Cs2AsNO6 in Pmm2 / G0W0+BSE / binding energy E_bind of the lowest momentum-direct exciton: 3.698 eV / optical gap (lowest bright exciton): 4.973 eV / RI at 589 nm (incl. excitons): 1.603
NbPt3 in Pm-3m, under biaxial strain of -0.5% in the (001) plane / r²SCAN / electronic DOS in a window of about ±0.2 eV centered on the Fermi energy: 1.275 states/eV per atom / average Fermi velocity: 2.548 10⁵ m/s / ΔE vs. the undeformed cell: 0.747 meV/atom / average in-plane stress (tensile positive): -1.609 GPa
InGa5Sb6 in P3m1 / HSE / calculated minimum direct energy gap: 0.402 eV
SiZn2 in Fm-3m / AM05 (remark: doubtful) / electronic DOS in a window of about ±0.4 eV centered on the Fermi energy: 0.264 states/eV per atom
O2RbSc in P63/mmc / DFT-LDA (remark: without LO-TO splitting) / maximum zone-center phonon frequency (no LO-TO splitting): 600 cm^-1
ilmenite-type O3TiZn in R-3 / LAK / cell volume per atom: 10.7 A^3/atom
VRuAgZn in F-43m / GGA-PBEsol / enthalpy of formation: 0.14 eV atom⁻¹
HfRuTiSi2 in I-4m2 / HISS / calculated bandgap: 0.00 eV
Ag2AuIn in P4/mmm, fixed AuInSn2 cell / GGA-PBEsol / electronic DOS in a window of about ±0.2 eV centered on the Fermi energy: 0.383 states/eV per atom
CInTa3 in Cmcm / r²SCAN / enthalpy of formation: -0.32 eV atom⁻¹
Ga3Al2AsN2P2 in Cm / GGA-PBEsol (remark: doubtful: the result may have an error that comes from the set-up or the analysis) / average distance from the Ga site to the atoms in its nearest-neighbour shell: 2.158 Å
FrLiMgSeTe in C2221 / HSE / calculated minimum direct energy gap: 3.235 eV
NiIn2 in Fm-3m / HSE / bulk modulus: 90 GPa
Ag3Sc2 in I4/mmm / GAM / cell volume per atom: 20.7 A^3/atom
AlGa2InO6 in R-3, +1.5% equibiaxial strain in (0001), other strain components zero / r2SCAN+D3(BJ)-ATM (remark: without LO-TO splitting) / maximum zone-center phonon frequency (no LO-TO splitting): 674 cm^-1
CdNa2Se4Si in I-42m / HSEsol / calculated minimum direct energy gap: 2.932 eV
Co2MoTi in Cmmm / GGA-PBEsol / enthalpy of formation: -0.14 eV atom⁻¹
Ta2O5 in C2/m, +1% biaxial strain in the (100) plane / HSE06+BSE / binding energy E_bind of the lowest momentum-direct exciton: 0.725 eV / optical gap (lowest bright exciton): 3.596 eV / RI at 589 nm (incl. excitons): 2.164 [observed: unstrained Ta2O5 (phase not stated): refractive index = 2.28 (at 400 nm)]
Pb2SeSn2Te3 in R3m / r²SCAN / cell volume per atom: 32.4 A^3/atom
NaNb2O6Rb in Pm / GGA-PBEsol (remark: doubtful: it relaxed to a cell whose proportions differ from the given one's by over 8%; without LO-TO splitting) / maximum zone-center phonon frequency (no LO-TO splitting): 816 cm^-1
Sc2SeP in P63/mmc / GGA-PBEsol / ρ(300 K): 20.4 μΩ·cm
Cd2MnS3 in P63mc, under biaxial strain of +2% in the (11-20) plane / HSE (remark: not the ground state) / cell volume per atom: 25.0 A^3/atom
cubic Al3Ti, under biaxial strain of +0.5% in the (001) plane / EAM (force field) (remark: without LO-TO splitting) / maximum zone-center phonon frequency (no LO-TO splitting): 389 cm^-1
AgGaHg2S4 in I-42m, +2% equibiaxial strain in (001), other strain components zero / r²SCAN / lowest zone-centre optic mode frequency (negative when imaginary): 25.54 cm^-1
I3PbRb in I4/mcm / DFT-LDA (remark: doubtful: it includes the strain energy of another functional's geometry) / enthalpy of formation: -1.23 eV atom⁻¹
AsNaO4Zn in I-4 / DFT-LDA (remark: doubtful: it includes the strain energy of another functional's geometry) / enthalpy of formation: -1.72 eV atom⁻¹
AlTe in Fm-3m, -1.5% uniaxial strain along [001] / r²SCAN / lowest zone-centre optic mode frequency (negative when imaginary): 109.4 cm^-1
Al3C2Hf6N in C2/m / HISS / cell volume per atom: 16.2 A^3/atom
SSe2Sr3 in Immm / r²SCAN / enthalpy of formation: -2.40 eV atom⁻¹
orthorhombic IrV, +1.2% uniaxial strain parallel to [010] / GGA-PBEsol / cell volume per atom: 13.4 A^3/atom [observed: unstrained IrV (Cmmm): volume = 13.67 Å³/atom (diffraction)]
AuCuY2 in Fm-3m / PET-OMAD-S (machine-learned potential) / cell volume per atom: 21.3 A^3/atom
Ag2ScSn in P4/mmm / WC+SOC / calculated bandgap: 0.00 eV